Formula & Symmetry & Case & Method & Result & expt. \\
\hline
CsRbSb2O6 & Fm-3m & Sn dopant on a Sb site, 12.5% Sn substitution & GGA-PBEsol & a-axis length 8.195 Å; avg. dopant–NN distance (6 neighbors) 2.110 Å; relative variation of the volume per atom 0.689 % & - \\
trigonal ordered Zr$_{0.5}$Ti$_{0.5}$S$_{2}$ & No. 164 & under +1% of biaxial strain in the (0001) plane & PBE+D3(BJ) & a-axis length 3.543 Å; c 11.18 Å & - \\
orthorhombic Ti$_{2}$CN & No. 65 & - & r²SCAN & a-axis length 6.069 Å; b-axis length 12.14 Å; c 4.269 Å & - \\
cubic Ni$_{2}$Si & No. 225 & - & GGA-PBE & a-axis length 5.319 Å; calculated density 6.422 g cm⁻³; mean distance to the closest neighbouring atom 2.303 Å; smallest interatomic separation 2.303 Å & Ni2Si (orthorhombic, Pnma): density 7.23 g/cm³ \\
tetragonal BiCuOTe & No. 129 & - & GGA-PBE & a-axis length 4.060 Å; c 9.728 Å & a = 4.039, c = 9.527 Å (293 K, neutron powder diffraction) \\
alpha-cristobalite SiO$_{2}$ & No. 92 & substitutional boron on the silicon site (B$_{Si}$), 1 in 8 & GGA-PBEsol & a-axis length 4.956 Å; c 6.826 Å; avg. dopant–NN distance (4 neighbors) 1.455 Å; relative variation of the volume per atom -6.310 % & - \\
orthorhombic ordered Ga$_{0.75}$Al$_{0.25}$P & No. 38 & substitutional nitrogen on the phosphorus site (N$_{P}$) (next to 4 Ga), 1 in 16 & GGA-PBE & a-axis length 3.858 Å; b-axis length 7.704 Å; c 10.87 Å; avg. dopant–NN distance (4 neighbors) 2.077 Å; relative variation of the volume per atom -3.245 % & - \\
monoclinic Zn$_{2}$HgCdSe$_{2}$S$_{2}$ & No. 6 & - & GGA-PBEsol & a-axis length 6.985 Å; b-axis length 4.043 Å; c 7.073 Å & - \\
monoclinic Zn$_{4}$Be$_{2}$S$_{3}$Se$_{3}$ & No. 8 & - & GGA-PBEsol & a-axis length 16.43 Å; b-axis length 3.765 Å; c 7.542 Å; calculated density 4.480 g cm⁻³; mean distance to the closest neighbouring atom 2.238 Å; conventional-cell β 103.3 deg & - \\
WMo & C2/m & V substituting for W (next to 4 Mo and 4 W), 1 in 12 & r²SCAN & a-axis length 9.960 Å; b-axis length 3.152 Å; c 8.927 Å; avg. dopant–NN distance (8 neighbors) 2.718 Å; relative variation of the volume per atom -0.672 % & - \\
tetragonal Ge$_{5}$HfN$_{8}$ & No. 82 & substitutional aluminum on the germanium site (Al$_{Ge}$) (site 2 of 2), 1 in 10 & r²SCAN & a-axis length 6.966 Å; c 6.920 Å; avg. dopant–NN distance (4 neighbors) 1.909 Å; relative variation of the volume per atom 0.167 % & - \\
orthorhombic TaScB$_{4}$ & No. 47 & - & GGA-PBE & a-axis length 3.100 Å; b-axis length 3.395 Å; c 5.383 Å & - \\